First-principles data

Formula; Symmetry; Case; experimental value; Method; Result
Au3Cu; Pm-3m; Sn substituting for Au, 1 in 24; -; DFT-r2SCAN; "a-axis lattice constant 4.023 Å; ⟨d⟩ from the doped site to its 12 NNs 2.874 Å; volume change per atom 0.869 %"
delafossite CuAlO2; R-3m; In substituting for Al, 1 in 13; -; DFT-r2SCAN; "a-axis lattice constant 2.882 Å; cell length c 16.97 Å; ⟨d⟩ from the doped site to its 6 NNs 2.114 Å; volume change per atom 2.780 %"
NiCo3Ti2; No. 166; Hf-on-Ti substitution, 1 in every 8 substituted; -; DFT-r2SCAN; "a-axis lattice constant 4.679 Å; cell length c 11.98 Å; ⟨d⟩ from the doped site to its 16 NNs 2.847 Å; volume change per atom 5.592 %"
La2IrAu3Ga4; C222; -; -; DFT-PBEsol; "a-axis lattice constant 6.139 Å; unit-cell parameter b 6.141 Å; cell length c 10.50 Å"
Pd2PtSrAs; No. 12; -; -; DFT-r2SCAN; "a-axis lattice constant 8.421 Å; unit-cell parameter b 8.422 Å; cell length c 5.523 Å"
Na2UTe2O10; C2/m; -; -; DFT-PBEsol; "a-axis lattice constant 12.70 Å; unit-cell parameter b 3.905 Å; cell length c 8.546 Å"
InBiO3; No. 62; -; a = 5.955, b = 8.386, c = 5.602 Å (diffraction, on the paper's own axes); DFT-HSE06; "a-axis lattice constant 6.039 Å; unit-cell parameter b 8.115 Å; cell length c 5.590 Å; ρ_calc 9.016 g/cc; average nearest-neighbor distance 2.179 Å; mean bond length at the Bi site for 8-fold coordination 2.592 Å"
rock salt InN; -; F-on-N substitution, with 12.5% fluorine; -; DFT-r2SCAN; "a-axis lattice constant 4.753 Å; ⟨d⟩ from the doped site to its 6 NNs 2.458 Å; volume change per atom 5.960 %"